Rb4CdAs2 (R-3m) by r2SCAN+rVV10 => V/N 42.0 A^3/atom
Cu4TiS4 (R3m), no spin by r2SCAN+rVV10 => V/N 17.6 A^3/atom
Yb2LaNaO4 (I4/mmm) by r2SCAN+rVV10 => V/N 14.3 A^3/atom
BiAcRa2O6 (R-3) by r²SCAN => V/N 18.3 A^3/atom
Ruddlesden-Popper HfSr2O4 (I4/mmm) by PBE0 => V/N 15.2 A^3/atom
Ca3Ge (Pnma) by r²SCAN => V/N 32.0 A^3/atom
RhSc3FeAg3O9 (Pmm2) by r2SCAN+U => V/N 12.9 A^3/atom
GaNiLu (Imm2) by r²SCAN => V/N 17.0 A^3/atom
FeO(OH) (Pmn21) by r2SCAN+U => V/N 8.3 A^3/atom [measured: FeO(OH) (Cmc21): volume = 9.32 Å³/atom (diffraction)]
TaBP (Pnma) by PBE => V/N 13.0 A^3/atom
CoFeO5As (C2/c) by HSE06 => V/N 11.8 A^3/atom
Al3Rh4Fe (Im-3m) by r²SCAN => V/N 13.2 A^3/atom